DFT results

Formula; Symmetry; Functional; Remark; Atomic volume [Å³ per atom]; measured
Au1 Cu1 Mg1 Y1; F-43m, No. 216; r2SCAN+D3(BJ); -; 19.0; -
Cu1 Gd3 O6; P-1, No. 2; DFT-PBEsol; -; 13.1; -
antifluorite Li2O; -; optB88-vdW; -; 8.5; volume 8.18 Å³/atom (diffraction)
Hg2Cd3S3Te2; Cm; DFT-r2SCAN; -; 29.3; -
Ag3 Au1 In2 Ni6; P3m1, No. 156; DFT-PBEsol; -; 15.5; -
Al1 Cu1 Ni1 Ti1; F-43m, No. 216; EAM (force field); -; 14.2; -
Ag2 Br6 Mn1 Sn1; R-3, No. 148; DFT-PBEsol; -; 27.2; -
RaIrPtO6; P312; DFT-r2SCAN; -; 16.0; -
S4 Se3 Sn4 Te1; Pm, No. 6; rev-vdW-DF2; -; 25.6; -
Ti6Ru5Ir; Immm; DFT-r2SCAN; -; 14.5; -
Au1 Ga3 Y3 Zn2; P-62m, No. 189; DFT-PBEsol; -; 19.4; -
Ga1 Ti3 Zn2; Cmmm, No. 65; DFT-PBEsol; -; 14.9; -
S2 Se3 Te1 Zn6; P1, No. 1; DFT-PBEsol; -; 22.0; -
Fe1 Ru2 Sc3 Si3; Amm2, No. 38; DFT-PBEsol; -; 14.8; -
F2 Li5 Na1 Te2; I4/mmm, No. 139; DFT-PBEsol; -; 15.6; -
Ag1 Mg1 Y1; P-62m, No. 189; DFT-PBEsol; -; 22.7; volume 23.37 Å³/atom (diffraction)
α-PbCl2-type MnF2; -; DFT-r2SCAN; not the ground state; 10.7; MnF2 (P42/mnm): volume 13.10 Å³/atom (diffraction)
KRh2P2; I4/mmm; DFT-PBEsol; -; 19.4; volume 19.59 Å³/atom (diffraction)
F6 Mn1 Ni1; R-3, No. 148; DFT-r2SCAN; -; 11.4; -
Ge1 Si4; I4_1/amd, No. 141; MACE-MPA-0 (machine-learned potential); -; 20.9; -
Ir3 Ru2 Zn1; P4/mmm, No. 123; DFT-r2SCAN; -; 13.9; -
Ba1 O8 Ru2; C2/m, No. 12; DFT-PBEsol; -; 16.2; -
InAl3Sb4; P1; PET-OMat-S (machine-learned potential); -; 31.7; -
Nb1 S3 Se1 Te2 W2; Cm, No. 8; rVV10; -; 22.3; -